Calculated properties

When zinc silicate-V in Imma is calculated with r2SCAN+rVV10, the formation energy is -2.23 eV/atom. Measurements on Zn2SiO4 (R-3) find a formation enthalpy of -1643 kJ/mol (298 K, Kubaschewski's thermochemical tables).

We ran r2SCAN+D4 on In2Al3P4As in Imm2 (remark: doubtful: it includes the strain energy of another functional's geometry) and found that its formation energy is -0.56 eV/atom.

We ran PET-MAD-S 1.6 (machine-learned potential) on Rh2PdZn3 in P4/mmm and found that its formation energy is -0.53 eV/atom.

When GaPd6CaSr in Cm is calculated with HSE06, the formation energy is -0.76 eV/atom.

We ran r²SCAN on HgCd3Ge2Te8 in C2 and found that its formation energy is -0.28 eV/atom.

We ran r2SCAN+D3(BJ) on a two-dimensional (2D) nanosheet of SnHfSSe3 in Pm (1-layer-thick film) and found that its formation energy is -0.93 eV/atom.

We ran GGA-PBEsol on Pd3In in P63/mmc and found that its formation energy is -0.45 eV/atom. In the lab, Pd3In (I4/mmm) shows a formation enthalpy of -212.6 kJ/mol (powder, 320 K, liquid-tin solution calorimetry).

We ran GGA-PBEsol on filled skutterudite Fe4YP12 and found that its formation energy is -0.74 eV/atom.

When BiAu2AgCa4 in R-3m is calculated with r²SCAN, the formation energy is -0.75 eV/atom.

When MgTa2Se4 in Pnnm is calculated with GGA-PBEsol, the formation energy is -0.94 eV/atom.

When Ge5Se5S in Cm is calculated with PET-OMat-S (machine-learned potential), the formation energy is -0.20 eV/atom.

When NiZr2Ge2 in C2/m is calculated with r²SCAN, the formation energy is -0.85 eV/atom.

We ran N12 on Zr2La2O5Te2 in I4/mmm (remark: doubtful: it includes the strain energy of another functional's geometry) and found that its formation energy is -2.86 eV/atom.

When Zr8N2O3 in C2/m is calculated with HSE06 (remark: doubtful: it includes the strain energy of another functional's geometry), the formation energy is -1.86 eV/atom.

When InScSr in P4/nmm is calculated with r2SCAN+SOC, the formation energy is -0.45 eV/atom.

When Ru2Co11NiZn2 in I4/mmm is calculated with r²SCAN (remark: doubtful: it includes the strain energy of another functional's geometry), the formation energy is 0.11 eV/atom.